Relaxed structures from a DFT study of Pt on Hf's site in HfSiO4 (I41/amd)

They can include metastable forms and reference structures, such as a clean host or a free molecule. Learned potentials proposed many of the starting structures, and made any amorphous part.

A periodic cell (Hf15O64PtSi16, charge -2), relaxed in DD-RSH-CAM with forces of up to 0.13 eV/Å left:
96
Lattice="6.5812 -6.5812 5.9708 6.5812 6.5812 5.9708 -6.5812 -6.5812 5.9708" pbc="T T T"
O -1.213 -1.649 2.672
O 1.213 -1.649 2.673
Si 0 -1.649 3.74
Hf 3.301 1.652 3.738
O 3.334 -2.853 4.165
O 3.333 -0.445 4.165
O 0 -2.863 4.806
O 0.001 -0.436 4.807
Hf -0.001 -4.953 5.233
Si 3.336 -1.649 5.265
O -4.493 -4.935 5.636
O -2.087 -4.936 5.644
O 2.087 -4.936 5.643
O 4.492 -4.936 5.634
O 2.087 1.639 5.643
O 4.493 1.638 5.634
O 2.083 -1.649 6.291
O 4.483 -1.648 6.423
Si -3.296 -4.934 6.725
Si 3.297 -4.934 6.724
Hf -0.001 -1.648 6.717
Pt 6.582 -1.649 6.722
Si 3.297 1.636 6.724
Hf 6.583 4.932 6.732
O 6.58 -3.748 7.026
O 6.58 0.449 7.027
O 0.001 -3.725 7.104
O 0 -6.125 7.152
O 6.581 -6.149 7.159
O 6.58 2.851 7.159
O -3.294 -6.144 7.806
O 3.294 -6.142 7.807
O -3.294 -3.737 7.815
O 3.296 -3.738 7.815
O 3.295 0.44 7.814
O 3.296 2.845 7.806
Hf -3.277 -8.231 8.215
Hf 3.277 -8.231 8.219
Si 0 -4.909 8.213
Si 6.582 -4.894 8.184
Si 6.581 1.596 8.184
Hf 3.331 -1.649 8.255
O -1.215 -8.23 8.542
O 1.215 -8.23 8.542
O -1.2 -1.649 8.619
O 1.2 -1.65 8.617
O 7.945 -1.652 8.967
O 5.217 -1.648 8.968
O -1.227 -4.85 9.261
O 1.228 -4.851 9.26
O 5.378 -4.898 9.285
O 7.785 -4.897 9.285
O 5.377 1.599 9.284
O 7.784 1.599 9.285
Si 0 -8.23 9.64
Hf 3.28 -4.929 9.713
Si 0.001 -1.649 9.711
Hf 3.279 1.631 9.712
Hf 9.883 1.631 9.707
Si 6.581 -1.649 9.778
O 3.248 -9.435 10.136
O 3.249 -7.027 10.135
O 3.203 -2.878 10.159
O 9.963 -2.877 10.159
O 3.201 -0.421 10.159
O 9.958 -0.422 10.159
O -0.001 -6.865 10.45
O -0.001 -9.595 10.45
O -0.001 -2.85 10.803
O 0 -0.448 10.803
O 6.581 -2.863 10.878
O 6.584 -0.434 10.877
Hf 0.001 -11.48 11.166
Si 3.246 -8.23 11.236
Hf 0.002 -4.981 11.168
Hf 6.58 -4.926 11.204
Si 3.26 -1.649 11.206
Si 9.903 -1.649 11.207
O 2.088 -4.945 11.606
O 4.495 -4.943 11.615
O 4.5 -8.229 12.261
O 2.077 -1.649 12.316
O 4.476 -1.648 12.267
O 8.688 -1.649 12.269
O 11.087 -1.647 12.316
O 2.098 -8.23 12.392
Si 3.284 -4.946 12.696
Hf 6.581 -1.65 12.696
O 6.582 -6.154 13.075
O 6.582 -3.754 13.123
O 3.285 -6.142 13.786
O 3.287 -3.736 13.777
Hf 3.249 -8.23 14.222
Si 6.581 -4.97 14.184
O 5.353 -5.029 15.232
O 7.81 -5.028 15.231

A periodic cell (Hf15O64PtSi16, charge -3, atomic moments summing to 1 μB), relaxed in DD-RSH-CAM with forces of up to 0.13 eV/Å left:
96
Lattice="6.5812 -6.5812 5.9708 6.5812 6.5812 5.9708 -6.5812 -6.5812 5.9708" pbc="T T T"
O -1.225 -1.643 2.676
O 1.226 -1.643 2.675
Si 0.001 -1.642 3.725
Hf 3.299 1.659 3.724
O 3.301 -2.847 4.128
O 3.303 -0.437 4.127
O 0 -2.863 4.781
O 0.001 -0.42 4.781
Hf 0 -4.936 5.226
Si 3.254 -1.642 5.224
O -4.488 -4.933 5.614
O -2.087 -4.925 5.638
O 2.088 -4.927 5.637
O 4.489 -4.932 5.613
O 2.087 1.64 5.638
O 4.489 1.646 5.614
O 1.987 -1.641 6.225
O 4.35 -1.641 6.382
Si -3.3 -4.925 6.71
Si 3.301 -4.925 6.71
Hf 0.001 -1.642 6.712
Pt 6.582 -1.64 6.691
Si 3.3 1.64 6.71
Hf 6.583 4.941 6.709
O 6.582 -3.883 7.038
O 6.58 0.601 7.039
O -0.001 -6.125 7.14
O 0.001 -3.726 7.092
O 6.582 -6.249 7.207
O 6.579 2.966 7.21
O -3.299 -6.138 7.783
O 3.299 -6.137 7.783
O -3.296 -3.735 7.804
O 3.297 -3.736 7.804
O 3.296 0.451 7.805
O 3.302 2.852 7.783
Hf -3.288 -8.225 8.198
Hf 3.288 -8.224 8.198
Si 6.582 -4.976 8.196
Si 0 -4.908 8.202
Hf 3.345 -1.643 8.212
Si 6.581 1.692 8.198
O -1.219 -8.226 8.543
O 1.22 -8.224 8.544
O -1.207 -1.644 8.609
O 1.207 -1.644 8.609
O 5.201 -1.641 8.964
O 7.963 -1.643 8.965
O -1.234 -4.844 9.237
O 1.235 -4.845 9.237
O 5.378 -4.924 9.295
O 7.785 -4.923 9.295
O 5.377 1.639 9.297
O 7.785 1.64 9.297
Si 0 -8.223 9.649
Hf 3.282 -4.922 9.697
Si 0.001 -1.643 9.694
Si 6.582 -1.642 9.745
Hf 3.279 1.638 9.695
Hf 9.883 1.638 9.693
O 3.28 -9.429 10.099
O 3.281 -7.019 10.098
O 3.208 -2.876 10.151
O 9.957 -2.875 10.151
O 3.207 -0.409 10.151
O 9.956 -0.409 10.151
O 0 -9.61 10.421
O -0.001 -6.832 10.415
O -0.001 -2.849 10.781
O 0 -0.437 10.779
O 6.58 -2.858 10.852
O 6.582 -0.425 10.852
Hf 0.001 -11.46 11.179
Si 3.329 -8.223 11.195
Hf 0.001 -4.986 11.179
Hf 6.581 -4.929 11.195
Si 3.268 -1.642 11.188
Si 9.895 -1.642 11.188
O 2.092 -4.937 11.585
O 4.495 -4.942 11.609
O 4.596 -8.225 12.195
O 2.085 -1.643 12.297
O 4.483 -1.641 12.253
O 8.68 -1.643 12.253
O 11.078 -1.641 12.297
O 2.232 -8.221 12.352
Si 3.281 -4.942 12.681
Hf 6.581 -1.644 12.684
O 6.581 -6.141 13.064
O 6.582 -3.742 13.108
O 3.285 -6.131 13.776
O 3.28 -3.729 13.753
Hf 3.236 -8.223 14.182
Si 6.581 -4.958 14.172
O 5.349 -5.018 15.209
O 7.814 -5.018 15.209

A periodic cell (Hf15O64PtSi16, charge -4), relaxed in DD-RSH-CAM with forces of up to 0.12 eV/Å left:
96
Lattice="6.5812 -6.5812 5.9708 6.5812 6.5812 5.9708 -6.5812 -6.5812 5.9708" pbc="T T T"
O -1.242 -1.648 2.715
O 1.209 -1.611 2.676
Si -0.004 -1.636 3.745
Hf 3.284 1.687 3.725
O 3.281 -2.817 4.138
O 3.251 -0.407 4.109
O 0.019 -2.865 4.795
O 0.021 -0.433 4.818
Hf 0.016 -4.938 5.242
Si 3.227 -1.599 5.218
O -4.4 -5.03 5.519
O 2.111 -4.927 5.642
O 4.476 1.658 5.625
O -2.043 -4.902 5.666
O 4.532 -4.846 5.662
O 2.075 1.663 5.651
O 1.973 -1.63 6.241
O 4.329 -1.518 6.342
Si -3.292 -4.921 6.697
Si 3.313 -4.913 6.725
Hf -0.01 -1.644 6.723
Si 3.288 1.662 6.716
Hf 6.562 4.973 6.739
O 7.14 -4.036 6.889
O 0.018 -3.728 7.125
O 6.593 0.61 7.089
O 6.451 -6.218 7.242
O 0.011 -6.123 7.166
O 6.581 3.001 7.249
Pt 6.015 -2.677 7.694
O -3.314 -6.126 7.775
O 3.306 -6.134 7.787
O -3.303 -3.727 7.793
O 3.199 -3.734 7.82
O 3.259 0.478 7.813
O 3.299 2.869 7.793
Hf -3.297 -8.201 8.205
Hf 3.282 -8.214 8.22
Si -0.001 -4.913 8.235
Si 6.565 -4.886 8.219
Hf 3.324 -1.619 8.178
Si 6.594 1.712 8.22
O -1.224 -8.216 8.574
O 1.203 -8.224 8.575
O -1.209 -1.647 8.609
O 1.204 -1.649 8.626
O 5.214 -1.313 8.935
O 8.051 -1.393 9.032
O -1.251 -4.873 9.246
O 1.22 -4.889 9.282
O 7.774 -4.946 9.337
O 5.39 1.663 9.321
O 7.799 1.669 9.322
O 5.357 -5.07 9.373
Si -0.011 -8.233 9.694
Hf 3.283 -4.927 9.718
Si -0.01 -1.671 9.707
Si 6.633 -1.617 9.729
Hf 3.313 1.638 9.69
Hf 9.889 1.656 9.723
O 3.274 -9.428 10.112
O 3.264 -7.016 10.104
O 3.287 -2.856 10.139
O 3.2 -0.413 10.135
O 9.927 -2.847 10.153
O 10.042 -0.349 10.225
O -0.013 -9.577 10.519
O -0.017 -6.898 10.54
O -0.013 -2.865 10.796
O 0 -0.447 10.777
O 6.569 -2.824 10.85
O 6.583 -0.418 10.89
Hf 0.06 -11.488 11.118
Si 3.314 -8.217 11.206
Hf -0.006 -5.054 11.249
Hf 6.569 -4.934 11.182
Si 3.27 -1.628 11.188
Si 9.898 -1.617 11.198
O 2.099 -4.915 11.607
O 4.494 -4.924 11.644
O 4.61 -8.215 12.173
O 11.072 -1.658 12.321
O 2.077 -1.634 12.288
O 4.474 -1.618 12.27
O 8.68 -1.627 12.268
O 2.231 -8.189 12.356
Si 3.28 -4.916 12.706
Hf 6.578 -1.625 12.691
O 6.578 -6.135 13.075
O 6.574 -3.726 13.103
O 3.306 -6.1 13.801
O 3.271 -3.7 13.77
Hf 3.212 -8.19 14.139
Si 6.572 -4.94 14.16
O 5.348 -4.983 15.205
O 7.801 -4.989 15.204

A periodic cell (Hf15O64PtSi16, charge +1, atomic moments summing to 0.9 μB), relaxed in DD-RSH-CAM with forces of up to 0.12 eV/Å left:
96
Lattice="6.5812 -6.5812 5.9708 6.5812 6.5812 5.9708 -6.5812 -6.5812 5.9708" pbc="T T T"
O -1.2 -1.644 2.646
O 1.2 -1.643 2.646
Si 0 -1.649 3.73
Hf 3.287 1.639 3.739
O 3.328 -2.85 4.142
O 3.332 -0.444 4.146
O -0.001 -2.849 4.818
O 0 -0.452 4.82
Hf 0.001 -4.917 5.244
Si 3.376 -1.649 5.233
O -4.499 -4.939 5.637
O -2.085 -4.934 5.641
O 2.087 -4.934 5.641
O 4.501 -4.938 5.636
O 2.095 1.636 5.64
O 4.51 1.651 5.639
O 2.14 -1.65 6.306
O 4.584 -1.638 6.328
Si -3.295 -4.935 6.72
Si 3.297 -4.935 6.72
Hf 0 -1.649 6.687
Si 3.301 1.64 6.723
Hf 6.582 4.971 6.733
O 0.002 -6.135 7.143
O 6.582 -6.085 7.137
O 0 -3.719 7.129
O 6.581 0.368 7.127
O 6.582 2.803 7.127
O 6.581 -3.658 7.171
Pt 6.58 -1.655 7.186
O -3.295 -6.14 7.808
O 3.295 -6.14 7.807
O -3.294 -3.729 7.805
O 3.297 -3.729 7.805
O 3.306 0.43 7.799
O 3.301 2.845 7.806
Hf -3.301 -8.231 8.208
Hf 3.3 -8.231 8.207
Si 0.003 -4.925 8.212
Si 6.582 -4.9 8.24
Hf 3.225 -1.647 8.2
Si 6.582 1.602 8.222
O -1.21 -8.242 8.573
O 1.21 -8.243 8.574
O -1.195 -1.642 8.609
O 1.195 -1.641 8.609
O 5.369 -1.647 8.711
O 7.794 -1.646 8.71
O -1.194 -4.926 9.307
O 1.2 -4.916 9.305
O 5.378 -4.921 9.318
O 7.785 -4.92 9.318
O 5.379 1.617 9.301
O 7.785 1.618 9.301
Si -0.001 -8.366 9.621
Hf 3.294 -4.942 9.709
Si 0 -1.623 9.703
Hf 3.282 1.644 9.708
Hf 9.881 1.644 9.708
Si 6.582 -1.649 9.831
O 3.254 -9.432 10.114
O 3.249 -7.026 10.116
O 3.28 -2.85 10.108
O 9.884 -2.849 10.108
O 3.288 -0.45 10.104
O 9.877 -0.45 10.104
O -0.022 -6.953 10.541
O 0.003 -9.548 10.627
O 6.581 -2.867 10.84
O -0.001 -2.829 10.79
O 0.001 -0.439 10.799
O 6.582 -0.429 10.839
Hf 0.001 -11.502 11.174
Si 3.204 -8.23 11.203
Hf 6.581 -4.965 11.224
Hf 0.001 -4.834 11.202
Si 3.281 -1.647 11.196
Si 9.883 -1.647 11.196
O 2.071 -4.934 11.611
O 4.486 -4.945 11.611
O 1.994 -8.215 12.295
O 4.44 -8.232 12.278
O 2.075 -1.646 12.28
O 4.49 -1.646 12.27
O 8.673 -1.647 12.27
O 11.089 -1.644 12.28
Si 3.28 -4.942 12.693
Hf 6.582 -1.651 12.716
O 6.581 -6.165 13.082
O 6.582 -3.753 13.115
O 3.275 -6.152 13.77
O 3.281 -3.737 13.777
Hf 3.356 -8.227 14.171
Si 6.582 -4.971 14.181
O 5.367 -5.001 15.247
O 7.797 -5.002 15.246

A periodic cell (Hf15O64PtSi16, charge -1, atomic moments summing to 1 μB), relaxed in r2SCAN with forces of up to 0.25 eV/Å left:
96
Lattice="6.5812 -6.5812 5.9708 6.5812 6.5812 5.9708 -6.5812 -6.5812 5.9708" pbc="T T T"
O -1.227 -1.648 2.656
O 1.211 -1.648 2.653
Si -0.008 -1.649 3.726
Hf 3.3 1.644 3.74
O 3.289 -2.862 4.144
O 3.289 -0.435 4.145
O -0.012 -2.869 4.799
O -0.012 -0.43 4.8
Hf -0.002 -4.934 5.244
Si 3.294 -1.649 5.237
O -4.503 -4.937 5.634
O -2.074 -4.929 5.649
O 2.075 -4.938 5.649
O 4.508 -4.923 5.641
O 2.075 1.641 5.649
O 4.508 1.626 5.641
O 2.035 -1.649 6.281
O 4.44 -1.649 6.368
Si -3.297 -4.932 6.722
Si 3.297 -4.935 6.722
Hf -0.01 -1.65 6.712
Si 3.298 1.637 6.722
Hf 6.58 4.931 6.721
O -0.004 -3.712 7.116
O 6.613 -3.684 7.11
Pt 6.649 -1.648 7.087
O 6.613 0.386 7.109
O 0 -6.141 7.156
O 6.581 -6.121 7.151
O 6.581 2.824 7.151
O -3.298 -6.15 7.8
O 3.298 -6.154 7.8
O -3.299 -3.72 7.806
O 3.288 -3.726 7.807
O 3.286 0.428 7.806
O 3.297 2.856 7.801
Hf -3.287 -8.23 8.212
Hf 3.274 -8.23 8.213
Si 0 -4.913 8.216
Si 6.588 -4.897 8.217
Hf 3.268 -1.65 8.198
Si 6.588 1.599 8.216
O -1.225 -8.231 8.6
O 1.213 -8.231 8.595
O -1.204 -1.648 8.623
O 1.21 -1.648 8.623
O 5.322 -1.649 8.761
O 7.921 -1.649 8.889
O -1.23 -4.871 9.27
O 1.229 -4.866 9.271
O 5.366 -4.9 9.295
O 7.797 -4.903 9.307
O 5.368 1.601 9.295
O 7.796 1.604 9.307
Si -0.005 -8.23 9.709
Hf 3.282 -4.932 9.708
Si 0.005 -1.649 9.72
Hf 3.285 1.635 9.71
Hf 9.879 1.64 9.711
Si 6.584 -1.649 9.802
O 3.267 -9.445 10.119
O 3.267 -7.015 10.119
O 3.277 -2.87 10.13
O 9.932 -2.876 10.143
O 3.277 -0.427 10.13
O 9.933 -0.422 10.143
O 0 -9.563 10.579
O 0 -6.897 10.579
O -0.002 -2.863 10.801
O -0.002 -0.434 10.801
O 6.554 -2.873 10.855
O 6.554 -0.426 10.855
Hf 0.003 -11.473 11.18
Si 3.25 -8.23 11.206
Hf 0.004 -4.986 11.179
Hf 6.579 -4.945 11.213
Si 3.28 -1.649 11.199
Si 9.891 -1.649 11.205
O 4.507 -4.951 11.619
O 2.079 -4.941 11.605
O 2.084 -8.231 12.335
O 4.497 -8.23 12.261
O 2.069 -1.648 12.285
O 4.496 -1.649 12.278
O 8.657 -1.649 12.263
O 11.09 -1.649 12.3
Si 3.284 -4.947 12.693
Hf 6.574 -1.647 12.741
O 6.578 -6.166 13.086
O 6.582 -3.738 13.127
O 3.283 -6.159 13.777
O 3.284 -3.729 13.771
Hf 3.323 -8.23 14.197
Si 6.581 -4.966 14.187
O 5.351 -5.008 15.241
O 7.811 -5.012 15.241

A periodic cell (Hf15O64PtSi16, charge -3, atomic moments summing to 1 μB), relaxed in r2SCAN with forces of up to 0.15 eV/Å left:
96
Lattice="6.5812 -6.5812 5.9708 6.5812 6.5812 5.9708 -6.5812 -6.5812 5.9708" pbc="T T T"
O -1.238 -1.646 2.68
O 1.236 -1.646 2.679
Si 0 -1.644 3.727
Hf 3.299 1.658 3.728
O 3.308 -2.866 4.144
O 3.306 -0.427 4.148
O -0.001 -2.871 4.788
O -0.001 -0.416 4.785
Hf 0.001 -4.947 5.229
Si 3.281 -1.648 5.233
O -4.497 -4.955 5.617
O 4.497 -4.955 5.618
O -2.074 -4.929 5.649
O 2.073 -4.929 5.649
O 4.495 1.669 5.618
O 2.072 1.633 5.65
O 2.023 -1.645 6.256
O 4.428 -1.655 6.361
Pt 6.58 -1.683 6.417
Si -3.301 -4.931 6.714
Si 3.3 -4.931 6.714
Hf 0.002 -1.642 6.713
Si 3.3 1.637 6.714
Hf 6.581 4.938 6.716
O 6.581 -3.866 7.022
O 6.581 0.578 7.029
O -0.001 -3.714 7.092
O 6.581 -6.245 7.209
O -0.001 -6.132 7.16
O 6.581 2.959 7.212
O -3.298 -6.151 7.789
O 3.298 -6.151 7.79
O -3.316 -3.723 7.795
O 3.316 -3.723 7.795
O 3.33 0.426 7.791
O 3.291 2.855 7.793
Hf -3.266 -8.227 8.221
Hf 3.264 -8.227 8.217
Si 6.581 -4.956 8.197
Si 0 -4.896 8.216
Hf 3.359 -1.648 8.212
Si 6.581 1.667 8.197
O -1.225 -8.212 8.61
O 1.224 -8.211 8.61
O -1.221 -1.646 8.617
O 1.22 -1.646 8.618
O 5.244 -1.653 8.877
O 7.917 -1.653 8.876
O -1.259 -4.789 9.225
O 1.258 -4.79 9.226
O 5.367 -4.919 9.293
O 7.795 -4.918 9.293
O 5.367 1.633 9.296
O 7.795 1.633 9.295
Hf 3.281 -4.923 9.697
Si 0 -1.648 9.695
Si 6.581 -1.649 9.741
Hf 3.278 1.627 9.696
Hf 9.883 1.628 9.698
Si -0.001 -8.238 9.769
O 3.273 -9.446 10.114
O 3.275 -7.009 10.118
O 9.917 -2.881 10.15
O 0.001 -9.783 10.247
O 3.245 -2.881 10.15
O 3.252 -0.415 10.152
O 9.911 -0.415 10.151
O 0 -6.723 10.343
O 0 -2.854 10.789
O -0.001 -0.446 10.795
O 6.581 -0.425 10.846
O 6.58 -2.867 10.853
Hf 0 -11.524 11.185
Si 3.3 -8.23 11.205
Hf -0.001 -4.941 11.192
Hf 6.582 -4.926 11.201
Si 3.283 -1.648 11.199
Si 9.879 -1.649 11.199
O 2.086 -4.912 11.588
O 4.509 -4.948 11.62
O 4.558 -8.227 12.227
O 2.152 -8.237 12.332
O 2.082 -1.648 12.294
O 4.501 -1.649 12.278
O 8.661 -1.649 12.277
O 11.081 -1.648 12.293
Si 3.281 -4.945 12.685
Hf 6.582 -1.646 12.739
O 6.58 -6.153 13.057
O 6.581 -3.738 13.144
O 3.251 -6.156 13.762
O 3.29 -3.727 13.763
Hf 3.22 -8.23 14.184
Si 6.581 -4.979 14.195
O 5.316 -5.127 15.193
O 7.846 -5.129 15.192

A periodic cell (Hf15O64PtSi16, charge -3, atomic moments summing to 1 μB), relaxed in r2SCAN with forces of up to 0.15 eV/Å left:
96
Lattice="6.5812 -6.5812 5.9708 6.5812 6.5812 5.9708 -6.5812 -6.5812 5.9708" pbc="T T T"
O -1.225 -1.646 2.675
O 1.229 -1.646 2.679
Si 0.001 -1.645 3.737
Hf 3.303 1.653 3.736
O 3.308 -2.86 4.141
O 3.309 -0.431 4.142
O -0.001 -2.883 4.783
O -0.001 -0.409 4.785
Hf -0.001 -4.963 5.217
Si 3.271 -1.645 5.237
O -4.51 -4.896 5.643
O -2.081 -4.935 5.642
O 2.075 -4.928 5.644
O 4.503 -4.91 5.639
O 2.076 1.638 5.645
O 4.503 1.62 5.639
O 1.982 -1.645 6.226
O 4.36 -1.646 6.412
Si -3.299 -4.927 6.72
Si 3.295 -4.926 6.72
Hf 0.002 -1.645 6.718
Si 3.295 1.635 6.721
Hf 6.584 4.938 6.721
Pt 6.543 -1.646 7.017
O -0.004 -6.147 7.128
O 6.571 -3.799 7.074
O -0.003 -3.727 7.112
O 6.571 0.506 7.073
O 6.581 -6.203 7.179
O 6.581 2.913 7.178
O -3.303 -6.155 7.784
O 3.297 -6.154 7.785
O -3.267 -3.732 7.817
O 3.272 -3.73 7.817
O 3.271 0.439 7.817
O 3.298 2.862 7.786
Hf -3.28 -8.225 8.204
Hf 3.28 -8.226 8.205
Si -0.003 -4.929 8.206
Si 6.578 -4.946 8.202
Hf 3.284 -1.645 8.22
Si 6.578 1.654 8.2
O -1.222 -8.228 8.552
O 1.221 -8.227 8.559
O -1.208 -1.645 8.615
O 1.199 -1.646 8.61
O 8.085 -1.646 9.062
O 5.024 -1.644 9.158
O -1.236 -4.89 9.255
O 1.23 -4.897 9.254
O 5.36 -4.919 9.291
O 7.8 -4.92 9.287
O 5.361 1.627 9.291
O 7.798 1.629 9.287
Si 6.57 -1.646 9.636
Si -0.003 -8.227 9.664
Hf 3.273 -4.925 9.707
Si -0.003 -1.645 9.71
Hf 3.273 1.632 9.709
Hf 9.884 1.636 9.708
O 3.279 -9.44 10.109
O 3.279 -7.013 10.109
O 3.099 -2.911 10.183
O 10.018 -2.905 10.179
O 3.098 -0.38 10.184
O 10.018 -0.387 10.179
O -0.007 -9.564 10.528
O -0.008 -6.891 10.529
O -0.001 -2.866 10.787
O 6.596 -2.87 10.796
O 0 -0.425 10.787
O 6.597 -0.422 10.795
Hf -0.003 -11.448 11.193
Si 3.313 -8.227 11.207
Hf -0.004 -5.007 11.192
Hf 6.581 -4.911 11.184
Si 3.248 -1.645 11.181
Si 9.912 -1.646 11.189
O 2.071 -4.975 11.614
O 4.5 -4.936 11.613
O 4.605 -8.227 12.193
O 4.489 -1.646 12.232
O 8.676 -1.646 12.245
O 2.074 -1.647 12.319
O 11.094 -1.646 12.313
O 2.223 -8.227 12.375
Hf 6.581 -1.644 12.637
Si 3.282 -4.946 12.691
O 6.578 -6.144 13.082
O 6.578 -3.726 13.098
O 3.314 -6.14 13.787
O 3.278 -3.718 13.756
Hf 3.285 -8.227 14.184
Si 6.578 -4.943 14.177
O 5.346 -4.981 15.226
O 7.812 -4.975 15.225
